DFT results

Q: What does PBE give for Ba3CaTi4O12 [Im-3m, #229]?
A: The cell volume per atom is 13 Å3/atom.

Q: What does HSE06@PBE give for NaLiSiH6 [F-43m, #216]?
A: The calculated maximum bandgap in the neighbourhood of the Fermi energy is 2.648 eV and the calculated E_gap (HOMO-LUMO) is 2.648 eV.

Task: estimate the PBEsol result for a Li_{i} (q = 0) center in corundum-type Ga2O3 (Ga-rich case, periodic cell with 40 atoms) (remark: doubtful: it includes the strain energy of another functional's geometry).
Answer: formation energy 1.3 eV

Q: What does PBE give for a freestanding sheet of Ta3Te4S2?
A: The vacuum work function is 4.3 eV.

Q: What does LDA+U give for the (11-20) facet of NiP2O6 [P-31m, #162] (6.7-Å-thick slab) (remark: not the ground state)?
A: The net magnetic moment μ is 0.2 Bohr magnetons per atom.

Task: estimate the r2SCAN result for ScInAl2O6 [Cm, #8].
Answer: average electron effective mass 0.40 m₀

Q: What does PBEsol give for a neutral Sn vacancy in Pt6GaSn [P4/mmm] (32-atom cell)?
A: The density of states N(E) averaged over approximately EF ± 0.4 eV is 0.624 states/eV per atom.

Task: estimate the PBE result for the (110) surface of MnCoPdNi [Pmm2] (6.3 Å film).
Answer: net magnetic moment μ 1.6 Bohr magnetons per atom

Task: estimate the PET-MAD-S 1.6 (machine-learned potential) result for a V_{Te} (q = 0) center (site 3 of 6) in WMo3Se2Te6 [P3m1, #156] (36 atoms per supercell, pure elements as reference) (remark: doubtful: it includes the strain energy of another functional's geometry).
Answer: formation energy 2.3 eV

Q: What does r2SCAN give for the (11-20) facet of CaGeSi [R3m, #160] (5.9-Å-thick slab)?
A: The surface energy σ is 1.0 J/m2.

Q: What does PW91 give for the (010) facet of GaAl2P3 [Imm2, #44] (5.8-Å-thick slab)?
A: The VBM depth below vacuum is 5.6 eV.

Measurements on InSe (P-6m2) find a band gap of 1.31 eV (4 K, near-band-edge photoluminescence peak).
Task: estimate the PBE+D3(BJ) result for ε-InSe [P-6m2].
Answer: calculated maximum bandgap in the neighbourhood of the Fermi energy 0.279 eV and calculated E_gap (HOMO-LUMO) 0.279 eV